First-principles data

Rb6OTe2 in Fm-3m, No. 225
functional: DFT (PBEsol)
remark: without LO-TO splitting
ω_max(Γ): 291 cm⁻¹

LiGaTe2 in P-4m2, No. 115
functional: DFT (PBEsol)
remark: without LO-TO splitting
ω_max(Γ): 353 cm⁻¹
measured: LiGaTe2 (I-42d): highest zone-centre phonon 340 cm⁻¹ (Raman and infrared spectra)

Ba2LaTaO6 in C2/m, No. 12
functional: DFT (PBEsol)
remark: without LO-TO splitting
ω_max(Γ): 773 cm⁻¹

Sn3InO in Pm-3m, +1% biaxial strain in the (001) plane
functional: DFT-LDA
remark: without LO-TO splitting
ω_max(Γ): 92 cm⁻¹

RbBaCO3F in P-6m2
functional: SevenNet-0+D3(BJ) (machine-learned potential)
remark: without LO-TO splitting
ω_max(Γ): 1382 cm⁻¹

CsKLi2Sn2S4 in Cm, No. 8
functional: DFT (PBEsol)
remark: without LO-TO splitting
ω_max(Γ): 451 cm⁻¹

CsRb2AsF6 in R3
functional: DFT (PBEsol)
remark: without LO-TO splitting
ω_max(Γ): 466 cm⁻¹

Ge2Si2C in R3m, +1.2% biaxial strain in the (0001) plane
functional: DFT (PBEsol)
remark: without LO-TO splitting
ω_max(Γ): 760 cm⁻¹

Mn4GaC in I422
functional: DFT (r2SCAN)
remark: not the ground state; doubtful; without LO-TO splitting
ω_max(Γ): 530 cm⁻¹

Rb2CsIrO6 in Fm-3m, No. 225
functional: DFT (PBEsol)
remark: without LO-TO splitting
ω_max(Γ): 786 cm⁻¹

YInN2 in I41/amd, No. 141
functional: DFT (PBEsol)
remark: without LO-TO splitting
ω_max(Γ): 494 cm⁻¹

Sc2S3 in R-3, at 0.5 GPa
functional: DFT (PBEsol)
remark: without LO-TO splitting
ω_max(Γ): 353 cm⁻¹

BaSrZn in F-43m, No. 216
functional: hybrid DFT (HSE06)
remark: without LO-TO splitting
ω_max(Γ): 94 cm⁻¹

Mn2B2Si in Cmmm, No. 65, (001) in-plane biaxial strain of -0.8%
functional: PET-OMat-S (machine-learned potential)
remark: without LO-TO splitting
ω_max(Γ): 873 cm⁻¹

Cu3Hg2In3Te8 in P-4, No. 81
functional: SevenNet-l3i5 (machine-learned potential)
remark: without LO-TO splitting
ω_max(Γ): 164 cm⁻¹

Cd3ZnSe4 in Amm2, +2.4% shear strain between [010] and [100]
functional: Stillinger-Weber (force field)
remark: without LO-TO splitting
ω_max(Γ): 303 cm⁻¹

InAl4As2Sb3 in Cm, No. 8, [010] axis strained by +2%, remaining dimensions unchanged
functional: PET-OMAD-S+D3(BJ) (machine-learned potential)
remark: without LO-TO splitting
ω_max(Γ): 342 cm⁻¹

Ta2W in P4/nmm
functional: PET-OMat-S (machine-learned potential)
remark: without LO-TO splitting
ω_max(Γ): 186 cm⁻¹

InGa2AlAs4 in Cm, on the lattice of InGa2AlP4
functional: DFT (r2SCAN)
remark: without LO-TO splitting
ω_max(Γ): 407 cm⁻¹

Sc2SnP in R-3m
functional: DFT (PBEsol)
remark: without LO-TO splitting
ω_max(Γ): 370 cm⁻¹

Sn4Ge7Si in P3m1, No. 156, (0001) in-plane biaxial strain of -1%
functional: DFT (PBEsol)
remark: without LO-TO splitting
ω_max(Γ): 353 cm⁻¹

CuAgCdSiS2Te2 in C2, No. 5
functional: DFT (r2SCAN)
remark: without LO-TO splitting
ω_max(Γ): 449 cm⁻¹

BaAu2In in R-3m, No. 166
functional: hybrid DFT (HSE06)
remark: without LO-TO splitting
ω_max(Γ): 143 cm⁻¹

CH2N4 in P1, No. 1, at 2 gigapascals
functional: HSE06+D3(BJ)
remark: without LO-TO splitting
ω_max(Γ): 3342 cm⁻¹